DFT results

triclinic ordered Sb2S2.5Se0.5 (P1) was studied in PBE0, where its calculated max. energy gap near E_F equals 1.093 eV and its calculated E_gap (HOMO-LUMO) equals 1.093 eV.
Within B3LYP, a neutral O interstitial in PbSi4Ge5 (I-4) (30-atom cell) is found to have a calculated max. energy gap near E_F of 1.364 eV and a calculated E_gap (HOMO-LUMO) of 1.364 eV.
When undoped Al2O3 (hR10, R-3c) is measured, the band gap is 8.7 eV (ceramic, >99% purity). Within PBE0+D4, a neutral aluminum vacancy defect in corundum (Al2O3) (40-atom simulation cell) is found to have a calculated max. energy gap near E_F of 5.909 eV, a calculated E_gap (HOMO-LUMO) of 1.216 eV, a total spin magnetic moment of the cell of 3 μB and a max. atomic spin moment m_s of 0.575 μB.
trigonal ordered WSe0.5Te1.5 (P3m1) was studied in r2SCAN, where its calculated max. energy gap near E_F equals 0.903 eV and its calculated E_gap (HOMO-LUMO) equals 0.903 eV.
An indium-for-silicon substitution in monoclinic ordered Si0.25Ge0.75O2 (C2) (1 in every 4 substituted) was studied in HSE03, where its calculated max. energy gap near E_F equals 4.383 eV, its calculated E_gap (HOMO-LUMO) equals 0.315 eV, its total spin magnetic moment of the cell equals 1 μB and its max. atomic spin moment m_s equals 0.322 μB.
Within HSE06@PBE, orthorhombic AlGa2As3 (Imm2) ((001) biaxial strain, ε_∥ = +0.75%) is found to have a calculated max. energy gap near E_F of 1.589 eV and a calculated E_gap (HOMO-LUMO) of 1.589 eV.
Within HSEsol, a neutral gallium-on-tellurium antisite defect in a sheet of GaTe (36-atom simulation cell) (remark: doubtful: the k-mesh, or the interpolation on it, may be too coarse) is found to have a calculated max. energy gap near E_F of 0.960 eV.
Zr substituting for Sc in ScIn3O6 (R3) (1 in 4) was studied in LDA, where its calculated max. energy gap near E_F equals 2.156 eV and its calculated E_gap (HOMO-LUMO) equals 0.000 eV.
In the lab, undoped SiC (6H, P63mc) shows a band gap of 3.05 eV (approximate). Within PBEsol, a phosphorus-for-carbon substitution (site 1 of 3) in 6H-SiC (P63mc) (1 in every 24 substituted) is found to have a calculated max. energy gap near E_F of 1.153 eV and a calculated E_gap (HOMO-LUMO) of 0.000 eV.
Within r2SCAN+rVV10, a tellurium-for-bromine substitution in trigonal BiBr3 (P-31m) (Te doping level: 5.56%) is found to have a calculated max. energy gap near E_F of 1.296 eV and a calculated E_gap (HOMO-LUMO) of 1.216 eV.
Within HSE06@PBE, WMoTe2SSe (P1) is found to have a calculated max. energy gap near E_F of 1.097 eV and a calculated E_gap (HOMO-LUMO) of 1.097 eV.
Within rVV10, a neutral S vacancy (next to 1 Ge and 2 Sn) in SnGeSSe (Pm) (32-atom cell) is found to have a calculated max. energy gap near E_F of 0.444 eV and a calculated E_gap (HOMO-LUMO) of 0.444 eV.
When undoped MgO (Fm-3m) is measured, the band gap is 7.8 eV. Within PBEsol+D3(BJ), a neutral hydrogen interstitial in B1 MgO (54-atom simulation cell) is found to have a calculated max. energy gap near E_F of 2.213 eV and a calculated E_gap (HOMO-LUMO) of 0.846 eV.
A neutral lithium interstitial in orthorhombic ordered Sc0.75In0.25N (Pmmm) (32-atom simulation cell) was studied in PBE, where its calculated max. energy gap near E_F equals 0.854 eV and its calculated E_gap (HOMO-LUMO) equals 0.000 eV.
Experiment gives Al2BaB2O7 (R32) an optical gap of 6.19 eV. rhombohedral Al2BaB2O7 (R32) was studied in PBE0+D3(BJ), where its calculated max. energy gap near E_F equals 7.157 eV and its calculated E_gap (HOMO-LUMO) equals 7.157 eV.
Within r2SCAN+rVV10, a neutral Sn vacancy in SnGe3SSe3 (Pm) (32-atom cell) is found to have a calculated max. energy gap near E_F of 1.134 eV and a calculated E_gap (HOMO-LUMO) of 0.000 eV.